{"formula": "KSrRhF6", "sg": "P312", "xc": "SevenNet-l3i5 (machine-learned potential)", "volume [Å³ per atom]": 17.2}
{"formula": "Nb3Ru", "sg": "Fm-3m, cubic", "xc": "HSE06", "volume [Å³ per atom]": 16.3}
{"formula": "Hf3ZrS5Te3", "sg": "P3m1, trigonal", "xc": "BEEF-vdW", "volume [Å³ per atom]": 27.5}
{"formula": "Cu2Al", "sg": "Fm-3m, cubic", "xc": "optB88-vdW", "volume [Å³ per atom]": 15.2}
{"formula": "Cd4SSeTe2", "sg": "R3m, rhombohedral", "case": "(0001) in-plane biaxial strain of +0.5%", "xc": "PBEsol", "volume [Å³ per atom]": 30.3}
{"formula": "CuAt", "sg": "F-43m", "xc": "PBEsol+SOC", "volume [Å³ per atom]": 29.6}
{"formula": "NbNi2Sn", "sg": "Fm-3m", "xc": "optB86b-vdW", "volume [Å³ per atom]": 14.7, "expt.": "volume = 14.74 Å³/atom (diffraction)"}
{"formula": "SrCaAuSb", "sg": "F-43m, cubic", "xc": "HSE06", "volume [Å³ per atom]": 28.8}
{"formula": "ScInAl2N4", "sg": "P2/m, monoclinic", "xc": "LDA", "volume [Å³ per atom]": 9.8}
{"formula": "tetragonal PbO", "xc": "LDA", "volume [Å³ per atom]": 18.9, "expt.": "volume = 19.65 Å³/atom (30 K, diffraction)"}
{"formula": "Ag2InAlS2Se2", "sg": "C2, monoclinic", "xc": "PBEsol", "volume [Å³ per atom]": 23.8}
{"formula": "HfZr2SiC4", "sg": "P3m1, trigonal", "xc": "LDA", "volume [Å³ per atom]": 14.2}
{"formula": "Sr3SnSe4", "sg": "Cmmm, orthorhombic", "xc": "optB88-vdW", "volume [Å³ per atom]": 30.5}
{"formula": "rock salt CdSe", "xc": "r²SCAN+SOC", "volume [Å³ per atom]": 23.0, "expt.": "CdSe (P63mc): volume = 28.05 Å³/atom (diffraction)"}
{"formula": "Cu2CdGeTe2Se2", "sg": "Fmm2, orthorhombic", "xc": "PET-MAD-S 1.6 (machine-learned potential)", "volume [Å³ per atom]": 25.9}
{"formula": "ScTaO4", "sg": "Cmmm, orthorhombic", "xc": "MACE-MPA-0 (machine-learned potential)", "volume [Å³ per atom]": 12.2}
{"formula": "TaZn2Al", "sg": "P4/mmm", "xc": "r2SCAN", "volume [Å³ per atom]": 14.9}
{"formula": "LaAl2Sb", "sg": "P4/mmm", "xc": "r2SCAN", "volume [Å³ per atom]": 24.1}
{"formula": "rutile GeO2", "sg": "P4_2/mnm, tetragonal", "xc": "HSE06", "volume [Å³ per atom]": 9.3, "expt.": "volume = 9.23 Å³/atom (diffraction)"}
{"formula": "ordered Mg0.5Zn0.5O", "sg": "P3m1, trigonal", "case": "(0001) in-plane biaxial strain of +1%", "xc": "rigid-ion Morse (force field)", "volume [Å³ per atom]": 11.9}
{"formula": "Cd3S2Se", "sg": "Immm, orthorhombic", "case": "pressure: 0.5 GPa", "xc": "LDA", "volume [Å³ per atom]": 20.0}
{"formula": "LiAg3O2", "sg": "Pn-3m, cubic", "xc": "r2SCAN", "volume [Å³ per atom]": 14.4, "expt.": "LiAg3O2 (Ibam): volume = 14.10 Å³/atom (diffraction)"}
{"formula": "BaAg2GaGe", "sg": "I4mm, tetragonal", "xc": "MS0", "volume [Å³ per atom]": 22.8}
{"formula": "GeSi2", "sg": "Imma", "case": "at 4 GPa", "xc": "Tersoff (force field)", "volume [Å³ per atom]": 20.0}